Simulation summary

Q: What does DFT (PBEsol) give for orthorhombic PbBr₂ (Pnma) (in the unit cell of PbCl₂)?
A: The lowest optical phonon at the zone centre (negative if imaginary) is 32.14 cm⁻¹, the mean electronic relative permittivity is 7.435 and the long-wavelength refractive index (mean over directions) is 2.727.

Q: What does DFT (PBE) give for a two-dimensional crystal of CoCl₂ (under an in-plane biaxial strain of +2.4%)?
A: The mean distance to the nearest neighbour is 2.463 Å, the height between the outermost atoms is 2.575 Å, the shortest distance from Cl to its first shell of neighbours is 2.463 Å and the longest distance from Cl to its first shell of neighbours is 2.463 Å.

Q: What does DFT (PBE) give for hexagonal Cu₅Co₃ (P6̄m2)?
A: The energy of formation is 0.4 eV/atom.

Q: What does DFT (PBE) give for m-HfO₂?
A: The volume is 12 Å³/atom.
Experimentally, it has a volume of 11.53 Å³/atom (diffraction).